LDA gives wurtzite gallium monophosphide (space group P6₃mc, hexagonal) a V/N of 20.1 Å^3/atom. Experimentally, GaP (F-43m) has a volume of 20.24 Å³/atom (diffraction).
GGA-PBEsol predicts that CsH2PO4 (space group P21/m) (-4.5% uniaxial strain along [001]) has a V/N of 14.2 Å^3/atom. Measurements on unstrained CsH2PO4 (P21/m) find a volume of 14.67 Å³/atom (diffraction).
rev-vdW-DF2 predicts that h-boron nitride (space group P6₃/mmc, hexagonal) (-1.5% (0001) biaxial strain) has a V/N of 8.7 Å^3/atom. In experiments on unstrained BN (P63/mmc), the volume is 9.04 Å³/atom (diffraction).
GGA-PBEsol predicts that ordered CdTe₀.₅S₀.₅ (space group Cm, monoclinic) has a V/N of 29.1 Å^3/atom.
CHGNet 0.3.0+D3(BJ) (machine-learned potential) predicts that GeO2 (space group P63/mmc) has a V/N of 21.0 Å^3/atom. In experiments on GeO2 (P42/mnm), the volume is 9.26 Å³/atom (diffraction).
GGA-PBEsol predicts that Sn₂Cd₃Pt₃ (space group Pm, monoclinic) (+2% [001] uniaxial strain) has a V/N of 19.3 Å^3/atom.
GGA-PBEsol predicts that HfTiO4 (space group C2/m) has a V/N of 12.5 Å^3/atom.
MACE-MPA-0 (machine-learned potential) predicts that Nb₂TiCN₂ (space group I4mm, tetragonal) has a V/N of 10.6 Å^3/atom.
PET-OMAD-S (machine-learned potential) predicts that ordered InP₀.₅As₀.₅ (space group P4̄m2, tetragonal) has a V/N of 26.8 Å^3/atom.
GGA-PBE predicts that Nb₄HfC₅ (space group R3̄m, rhombohedral) (+1.2% (0001) biaxial strain) has a V/N of 11.7 Å^3/atom.
GGA-PBEsol predicts that Fe6PtNi (space group P4/mmm) (-1.5% biaxial strain in the (110) plane) has a V/N of 11.7 Å^3/atom.
PET-MAD-S 1.6 (machine-learned potential) predicts that SnHfSi (space group Fdd2, orthorhombic) (pressurized to 1.5 GPa) has a V/N of 18.8 Å^3/atom.
GGA-PBE predicts that ZrTi₂N₃ (space group P2/m, monoclinic) has a V/N of 10.6 Å^3/atom.
GGA-PBEsol predicts that SrPb₂P₂O₈ (space group R3̄m, rhombohedral) has a V/N of 13.2 Å^3/atom.
MACE-MPA-0 (machine-learned potential) predicts that hcp cobalt metal (space group P6₃/mmc, hexagonal) has a V/N of 10.9 Å^3/atom. Experimentally, it has a volume of 11.08 Å³/atom (diffraction).
Stillinger-Weber (force field) predicts that Cd2Zn2S3Te (space group P3m1) has a V/N of 24.2 Å^3/atom.
revPBE predicts that Zn₂MgS₂Se (space group P3m1, trigonal) (+1.5% (0001) biaxial strain) has a V/N of 23.3 Å^3/atom.
GGA-PBE predicts that Pt4GeSi3 (space group P21/m) has a V/N of 15.9 Å^3/atom.
GGA-PBEsol predicts that HgRb₂F₄ (space group I4/mmm, tetragonal) (pressurized to 1 GPa) has a V/N of 20.1 Å^3/atom.
Stillinger-Weber (force field) predicts that ZnTe (zinc telluride) (space group P6₃mc, hexagonal) (-2% (0001) biaxial strain) has a V/N of 27.8 Å^3/atom. As measured, unstrained ZnTe (F-43m) has a volume of 28.22 Å³/atom (diffraction).
GGA-PBEsol predicts that TiHf₂O₆ (space group P3̄m1, trigonal) (pressurized to 20 GPa) has a V/N of 9.5 Å^3/atom.
GGA-PBEsol predicts that ferroelectric orthorhombic zirconium(IV) oxide has a V/N of 11.3 Å^3/atom. Experimentally, ZrO2 (Pca21) has a volume of 11.28 Å³/atom (diffraction).
GGA-PBE gives Ni₉PtFePd (space group P4mm, tetragonal) a V/N of 11.8 Å^3/atom.
PET-OMat-S (machine-learned potential) predicts that Ru₃YSi₂ (space group P6/mmm, hexagonal) has a V/N of 16.2 Å^3/atom.
PET-OMat-S (machine-learned potential) gives SnPdMgLi (space group F4̄3m, cubic) a V/N of 17.2 Å^3/atom. In the lab, SnPdMgLi (F-43m) shows a volume of 16.54 Å³/atom (diffraction).
PBEsol+D3 gives Sb₂O₃ (antimony sesquioxide) (space group Fdd2, orthorhombic) (remark: doubtful: it relaxed to a cell whose proportions differ from the given one's by over 8%) a V/N of 19.0 Å^3/atom. Experiment gives Sb2O3 (Fd-3m) a volume of 17.10 Å³/atom (diffraction).
PET-MAD-S 1.6 (machine-learned potential) predicts that Sr2HfTiO6 (space group P4/mmm) (+0.5% uniaxial strain along [110]) has a V/N of 13.0 Å^3/atom.
GGA-PBEsol predicts that ordered Ta₀.₅Nb₀.₅N (space group P6̄m2, hexagonal) (+3% [112̄0] uniaxial strain) has a V/N of 10.8 Å^3/atom.
GGA-PBE gives TaSbO₅ (space group Pm, monoclinic) a V/N of 14.3 Å^3/atom.
r²SCAN predicts that W2MoO9 (space group Cmmm) (-2.25% biaxial strain in the (001) plane) has a V/N of 14.4 Å^3/atom.
PBE+D4 predicts that 2H-gallium(III) antimonide has a V/N of 28.5 Å^3/atom.
SevenNet-l3i5 (machine-learned potential) predicts that TaMoW₂N₄ (space group P3m1, trigonal) has a V/N of 10.5 Å^3/atom.